Lattice constant a: theory against experiment

TaAl3 (I4/mmm): calculated: DFT (PBEsol) 3.867 Å | expt.: 5.433 Å (TiAl3 type (D0_22), face-centred tetragonal cell); 5.42 Å (TiAl3 type (D0_22), face-centred F4/mmm cell)
SiO2 (P6322): calculated: DFT (PBEsol) 5.064 Å; HSE06 hybrid DFT 5.079 Å; DFT (PBE) 5.11 Å; r2SCAN meta-GGA 5.036 Å | expt.: 5.01 Å (β-tridymite (intermediate)); 5.05 Å (tridymite, hexagonal P6322, high-temperature form, exists 350-465 C)
stannite-type Cu2MnSnSe4: calculated: DFT (PBE) 5.805 Å; r2SCAN meta-GGA 5.764 Å; DFT (PBEsol) 5.699 Å | expt.: 5.764 Å (tetragonal); 5.744 Å (stannite, 300 K); 5.766 Å
rhombohedral DyOF: calculated: DFT (PBEsol) 3.786 Å | expt.: 3.819 Å (rhombohedral, hexagonal axes)